Computed values

Formula, Symmetry, Method, ΔE_f [eV/atom], lab value
DyMnSb2, P4/nmm, DFT-r2SCAN, -0.75, -
CuAu-type copper indium sulfide, -, WC, -0.52, "CuInS2 (I-42d): formation enthalpy = -222 kJ/mol, or -0.574 eV per atom (give or take 0.034, from 902 to 1,110 K, by Knudsen-cell mass spectrometry)"